[PBE] HoZrS2 in P63/mmc: bulk modulus = 114 GPa
[PBE] hcp Ni in P63/mmc: largest atomic moment = 0.67 μB, magnetisation = 0.68 T, size of the spin polarisation at Fermi level = 85 %, lead of parallel spins over the best other order = 37.6 meV per magnetic atom [experiment: Ni (Fm-3m): ordered moment = 0.6 μB (for Ni, reduced to saturation at 0 K), saturation magnetisation = 0.641 T (0 K)]